Computed values

With PBEsol, we obtain for Sr2Si2AsP3 (space group C2, #5) a bulk modulus of 56 GPa. Calculations on BaSrCa2S4 (space group Cmmm) with PBEsol yield a hole mass (harmonic mean over directions) of 0.499 m_e, a shear modulus (Hill average) of 33.71 GPa, a Young's modulus (Hill average) of 83.80 GPa, a highest zone-centre vibration of the computed cell of 273.7 cm⁻¹, an energy of mixing from BaSr3S4 and BaCa3S4 in the Cmmm structure of 32.90 meV/atom and a Poisson's ratio (Hill average) of 0.243. With DD-r2SCANH, we obtain for ZnO2 (space group Pa-3, #205) a calculated smallest direct gap of 5.932 eV. With PET-MAD-S 1.6 (machine-learned potential), we obtain for AlWTaTi (space group Pmmm, #47) an energy of formation of -0.15 eV per atom. With optB86b-vdW, we obtain for BiCu2Tl (space group Pmmn, #59) a density of states within about 0.2 eV of the Fermi level of 0.373 states/eV per atom. Calculations on Sn2Ni2BaO7 (space group I4/mmm, #139) with SevenNet-0 (machine-learned potential) (remark: not the ground state) yield a volume of 12.7 Å³ per atom. Calculations on ordered W0.125Mo0.875 (space group I4/mmm, #139) with optB88-vdW yield a density of states within about 0.2 eV of the Fermi level of 0.626 states/eV per atom. Calculations on LuMoO4Cl (space group P-1) with HSE06 (remark: without LO-TO splitting) yield a top optical phonon of 998 cm⁻¹. Calculations on NiPtRhW (space group I-4m2, #119) with PBEsol yield an elastic Debye temperature of 407.2 K. With PBEsol, we obtain for WTi4C5 (space group I4/m) an energy of formation of -0.82 eV per atom. Calculations on Zn2AgRu (space group P4/mmm, #123) with PBEsol yield a lowest optical phonon at the zone centre (negative if imaginary) of 104.8 cm⁻¹, a resistivity from phonons at 300 K (in the basal plane) of 5.065 μΩ cm, a resistivity from phonons at 300 K (along c) of 11.30 μΩ cm, an electron-phonon coupling constant λ of 0.116 and an electrons' mean free path at 300 K of 22.68 nm. With PBEsol, we obtain for Li4Ta3NbO12 (space group Im-3m) a calculated band gap of 2.14 eV. When LiNb0.25Ta0.75O3 (alloy, R3c) is measured, the band gap is 4.18 eV (diffuse reflectance).